Calculated properties

According to hybrid DFT (HSE06), NaLiAl3SbTe4 [P1, #1] has a computed smallest direct band-gap energy E_g,dir of 2.73 eV and a computed band gap in the presence of spin-orbit coupling of 2.53 eV.
Experimentally, TeO2 (P41212) has a smallest direct gap of 3.79 eV (alpha-TeO2 (paratellurite), powder, diffuse reflectance spectroscopy), a band gap of 3.69 eV (powder, 295 K, diffuse reflectance) and a density of 6.018 g/cm³ (tetragonal, 298 K, X-ray density). According to hybrid DFT (HSE06), alpha-TeO2 has a computed smallest direct band-gap energy E_g,dir of 4.21 eV, a computed band gap in the presence of spin-orbit coupling of 4.06 eV, a ρ_calc of 5.75 g/cm³ and an E_compound − E_competing phases of 17 meV/atom.
In experiments on MgNb2O6 (Pbcn), the optical gap is 4.2 eV (single crystal, 15 K, optical absorption edge). At the hybrid DFT (HSE06) level, MgNb2O6 [P3, #143] shows a computed smallest direct band-gap energy E_g,dir of 4.93 eV and a computed band gap in the presence of spin-orbit coupling of 4.85 eV.
According to hybrid DFT (HSE06), TlCrGeSeS3 [P21/m] has a computed smallest direct band-gap energy E_g,dir of 1.81 eV and a computed band gap in the presence of spin-orbit coupling of 1.31 eV.
At the r2SCAN+rVV10 level, OsC2O2I2 [P-1, #2] shows a computed smallest direct band-gap energy E_g,dir of 2.46 eV.
At the hybrid DFT (HSE06) level, LiBeB5As [Cmce, #64] shows a computed smallest direct band-gap energy E_g,dir of 3.45 eV.
According to hybrid DFT (HSE06), RbNbS2 [P63/mmc, #194] has a computed smallest direct band-gap energy E_g,dir of 1.52 eV and a computed band gap in the presence of spin-orbit coupling of 1.15 eV.
At the hybrid DFT (HSE06) level, La2CuCoO6 [P21/c] shows a computed smallest direct band-gap energy E_g,dir of 1.63 eV and a computed band gap in the presence of spin-orbit coupling of 1.55 eV.
As measured, Mg0.25Zn0.75O (alloy, wurtzite, P63mc) has a band gap of 3.8 eV (film, 300 K, optical absorption). According to hybrid DFT (HSE06), MgZn3O4 [R3m, #160] has a computed smallest direct band-gap energy E_g,dir of 2.79 eV, a ρ_calc of 4.96 g/cm³ and an E_compound − E_competing phases of 37 meV/atom.
At the hybrid DFT (HSE06) level, Pr2Ti3O9 [P-3c1, #165] (remark: 4f levels left out) shows a computed smallest direct band-gap energy E_g,dir of 3.73 eV.
At the hybrid DFT (HSE06) level, Mg2RuO4 [P4122] shows a computed smallest direct band-gap energy E_g,dir of 1.14 eV and a computed band gap in the presence of spin-orbit coupling of 1.03 eV.
At the r2SCAN0 level, Li2BaSiS4 [I-42m, #121] shows a computed smallest direct band-gap energy E_g,dir of 4.65 eV, a ρ_calc of 2.92 g/cm³ and an E_compound − E_competing phases of -10 meV/atom.